Benchmark for C4H9N (P21/c)

Volume: calculated: PET-OMat-S+D3(BJ) (machine-learned potential) 7.597 Å³/atom; r²SCAN+rVV10 7.42 Å³/atom; r²SCAN+D3(BJ) 7.483 Å³/atom; HSE06+D3 7.672 Å³/atom; rVV10 7.479 Å³/atom | lab: 8.10 Å³/atom (170 K, diffraction); 8.26 Å³/atom (205 K, diffraction)